Calculated properties

| crystal | symmetry | case | functional | remark | result | experimental value |
|---|---|---|---|---|---|---|
| Rb2O | R-3m | - | PET-OMat-S (machine-learned potential) | - | volume 34 Å³ per atom | Rb2O (Fm-3m): volume = 25.52 Å³/atom (diffraction) |
| PdPtSe2S2 | - | ultrathin sheet, +0.75% uniaxial strain along a shortest lattice vector | SCAN | - | ionization energy 5.5 eV | - |
| CoCl2 | - | sheet, +1.2% biaxial strain in its plane | DFT (PBEsol) | - | magnetic moment 1.0 μB per atom | - |
| Gd4NSe3Cl3 | P6_3mc | - | PBE+U | - | lattice constant a 9.324 Å; lattice constant c 6.967 Å | - |
| Au2Bi2SnSb | Pmm2 | - | MACE-MPA-0 (machine-learned potential) | doubtful: it relaxed to a cell whose proportions differ from the given one's by over 8% | volume 28 Å³ per atom | - |
| LaRu3Si2 | P6/mmm | - | DFT (PBEsol) | - | volume 16 Å³ per atom | LaRu3Si2 (P63/m): volume = 16.55 Å³/atom (diffraction) |
| NaMgAs | P4/nmm | -1.5% biaxial strain in the (001) plane | PET-OMAD-S (machine-learned potential) | - | volume 22 Å³ per atom | unstrained NaMgAs (P4/nmm): volume = 23.18 Å³/atom (diffraction) |
| Ba2SrTi3O9 | P4mm | +1.5% biaxial strain in the (100) plane | DFT (PBE) | - | volume 13 Å³ per atom | - |